Calculated properties

At the PET-MAD-S 1.6+D3(BJ) (machine-learned potential) level, rutile HfO2 (space group #136) (biaxial ε_∥ = +2%, (001) plane) shows a volume per atom of 12.8 Å³/atom. When unstrained HfO2 (P21/c) is measured, the volume is 11.53 Å³/atom (diffraction). At the PET-MAD-S 1.6 (machine-learned potential) level, TlCl (space group Pm-3m) shows a compression modulus of 26 GPa. Measurements on TlCl (Pm-3m) find a bulk modulus of 23.6 GPa (cubic, single crystal, 293 K, from single-crystal elastic constants). At the DFT (PBE) level, Ta3WO8 (space group #47) (-1.6% axial strain in the [100] direction) shows a volume per atom of 11.8 Å³/atom. According to DFT (PBEsol), Ga4Mo (space group #71) (at 8 GPa) has a unit-cell edge length a of 3.740 Å, a unit-cell parameter b of 5.789 Å, a unit-cell edge length c of 7.318 Å, a calculated density of 7.857 g/cm3, a nearest-neighbor distance averaged over all atoms of 2.395 Å and a shortest bond length from Mo to its first coordination sphere of 2.754 Å. At the DFT (PBEsol) level, Cr2HF (space group #115) (at 6 GPa) (remark: not the ground state) shows a net spin moment of 0.98 μB/atom. At the DFT (r2SCAN) level, LiBaLaTeO6 (space group F-43m) (at 4 GPa) (remark: doubtful) shows a directionally averaged hole effective mass (harmonic mean) of 1.276 mₑ. At the DFT (PBEsol) level, Cu3Co3FeW (space group #115) shows a density of states N(E) averaged over approximately E_F ± 0.2 eV of 0.957 states/eV per atom, a degree of spin polarisation around E_F of -39.10 % and a largest on-site spin moment of 2.785 μ_B. At the DFT (PBEsol) level, monoclinic GaInO3 (space group #12) (biaxial ε_∥ = -0.8%, (001) plane) shows a computed electronic band gap of 1.70 eV. Experiment gives unstrained GaInO3 (β-Ga2O3 type, C2/m) a band gap of 3.3 eV (approximate). According to DFT (PBEsol), ordered SrS0.5Te0.5 (space group #166) has a formation energy per atom of -1.92 eV atom⁻¹. According to GFN1-xTB (tight binding), 24R-SiC (space group R3m) (+3% biaxial strain in the (0001) plane) has a directionally averaged hole effective mass (harmonic mean) of 0.761 mₑ, a strain energy of 29.44 meV atom⁻¹ and an avg. in-plane stress (+ = tension) of 13.24 GPa. Experimentally, unstrained SiC (α, P63mc) has a hole mass of 1 m_e (weighted average). At the DFT (PBE) level, V2ZrP12 (space group #15) shows a unit-cell edge length a of 16.66 Å, a unit-cell parameter b of 6.062 Å, a unit-cell edge length c of 11.05 Å and a cell angle beta (conventional cell) of 115.6 °. According to PET-OMAD-S (machine-learned potential), Sc3La2N5 (space group #71) (remark: without LO-TO splitting) has a highest phonon wavenumber at q = 0 (without LO–TO splitting) of 586 cm⁻¹. According to DFT (r2SCAN), Hf2ThO6 (space group #162) (remark: doubtful: two programs disagree under PBEsol) has a conduction-band effective mass of 1.68 mₑ. At the PET-OMAD-S (machine-learned potential) level, WSiC2 (space group #6) shows a volume per atom of 11.6 Å³/atom. At the DFT (r2SCAN) level, V2Hf2CN3 (space group #12) ((100) biaxial strain, ε_∥ = +3%, ε_⊥ = 0) shows a density of states N(E) averaged over approximately E_F ± 0.2 eV of 0.555 states/eV per atom, a strain energy of 35.28 meV atom⁻¹ and an avg. in-plane stress (+ = tension) of 16.80 GPa. According to revPBE, Ag3GdB (space group #221) has a largest on-site spin moment of 7.378 μ_B.